DFT results

Within r²SCAN+rVV10, TlBr₂Cl (Pnna, No. 52) is found to have a G of 8 GPa and an elastic modulus (E) of 21 GPa.
a (001)-oriented Tl₄Sr₃O₅ surface (P2₁/m, No. 11) was studied in DFT (r2SCAN), where its surface formation energy equals 0.07 J/m2.
a (111)-oriented Mg₄NiRh₆As₆ surface (Im3̄m, No. 229) was studied in RPBE, where its ΔE_H (RPBE) equals -0.34 eV, its energy of adsorption of CH₃ (GGA-RPBE) equals 1.12 eV and its RPBE-calculated ΔE_ads(H) − ΔE_ads(CH₃) equals -1.46 eV.
TlGeF₃ (R3m, No. 160) was studied in hybrid DFT (HSE06), where its theoretical minimum direct band gap equals 3.81 eV.
Within hybrid DFT (HSE06), AgAuInGaO₄ (P2/c, No. 13) is found to have a ΔE_f of -1.13 eV/atom.
ZnBe₃Te₄ (I4̄2m, No. 121) was studied in r²SCAN+rVV10, where its G equals 37 GPa and its elastic modulus (E) equals 92 GPa.
MgBe2N2 (P-3m1) was studied in HSE06 with spin-orbit coupling where it matters, over all directions, where its average electron effective mass equals 0.58 m_e.
Within hybrid DFT (HSE06), CaO (P63/mmc) is found to have a theoretical minimum direct band gap of 4.58 eV. Experimentally, CaO (phase not stated) has a smallest direct gap of 6.88 eV (2 K, at X).
Within DFT (r2SCAN), KPt₄Si₄ (I422, No. 97) is found to have a net spin moment of 0.00 μ_B/atom.
BiCu₂SbS₄ (Pmn2₁, No. 31) was studied in r²SCAN+rVV10 for the defects, against the other code's G0W0 band edges, where its Fermi-level limit for hole doping measured upward from the one-shot GW valence band top equals -0.23 eV and its depth of the n-type pinning level below the G₀W₀ quasiparticle CBM equals 0.34 eV.
Within DFT (r2SCAN), AlTaN₂ (P6₃/mmc, No. 194) is found to have a net spin moment of 0.00 μ_B/atom.
Within r²SCAN+D4, antimony selenide bromide (SbSeBr) (P2₁/m, No. 11) is found to have a mean atomic volume of 31.1 Å3/atom.
a (001)-oriented Sc₄Zr₉S₂₄ surface (C2/m, No. 12) was studied in r²SCAN+rVV10, where its surface formation energy equals 0.29 J/m2.
Within DFT (r2SCAN), CmGa₁₅As₁₆ (I4̄3m, No. 217) is found to have a ΔE_f of -0.45 eV/atom.
a (111)-oriented RuIr₂Sn₇ surface (I4/mmm, No. 139) was studied in DFT (r2SCAN), where its surface formation energy equals 0.91 J/m2.
TaMo₇Ge₄Si₁₂ (P4/mmm, No. 123) was studied in DFT (r2SCAN), where its mass density equals 7.13 g/cm³, its formation energy with respect to competing phases equals 72 meV atom⁻¹, its cohesive energy of the solid equals 5.29 eV/atom and its DOS at E_F equals 0.12 per eV per atom.
Within r²SCAN+rVV10, PoO(TeO₃) (Pca2₁, No. 29) is found to have a K_0 of 62 GPa.
potassium tetraperoxotantalate(V) (K₃Ta(O₂)₄) (I4̄2m, No. 121) was studied in PBE0, where its theoretical E_g equals 6.19 eV.
Al₄Si₃O₁₂ (Cmcm, No. 63) was studied in r²SCANh, where its net spin moment equals 0.00 μ_B/atom.
SnV₂O₇ (Pa3̄, No. 205) was studied in r²SCAN+U, where its G equals 32 GPa and its elastic modulus (E) equals 82 GPa.
a (211)-oriented NiGaAl surface (F4̄3m, No. 216) (no spin) was studied in DFT (r2SCAN), where its surface formation energy equals 1.44 J/m2.
Within DFT (r2SCAN), Cr₈Ni₃Zn (C2/m, No. 12) is found to have a mean atomic volume of 12.3 Å3/atom.
Within r²SCAN+rVV10, BaLaHOF₂ (P4/nmm, No. 129) is found to have a ΔE_f of -3.28 eV/atom.
Li2CdSiSe4 (Pmn21) was studied in HSE06+D3, where its net spin moment equals 0.00 μ_B/atom.
Mg2Zn2Te3Se (P-4m2) was studied in DFT (r2SCAN), where its net spin moment equals 0.00 μ_B/atom.
Within DFT (r2SCAN), Hf₃AlB₄ (P6̄m2, No. 187) is found to have a mean atomic volume of 12.4 Å3/atom.
chalcopyrite Ga₂AsP was studied in DD-RSH-CAM with spin-orbit coupling, where its theoretical E_g equals 2.06 eV. When Ga2AsP (alloy, F-43m) is measured, the band gap is 2.0 eV (300 K).
a (100)-oriented PdOsSbTe₃ surface (P2₁, No. 4) was studied in DFT (r2SCAN), where its work function φ equals 4.77 eV.
Within DFT (r2SCAN), PaNi (Cmcm, No. 63) is found to have a ΔE_f of -0.32 eV/atom.
NaSnOF₃ (P2₁/c, No. 14) was studied in hybrid DFT (HSE06), where its net spin moment equals 0.00 μ_B/atom.
a (310)-oriented antiperovskite La₃PbC surface was studied in r²SCAN+rVV10, where its surface formation energy equals 1.05 J/m2.
a (110)-oriented LaBi₁₀CuTa₄O₂₈ surface (P1, No. 1) was studied in DFT (r2SCAN) (remark: perhaps lowered by a distortion), where its surface formation energy equals 0.67 J/m2.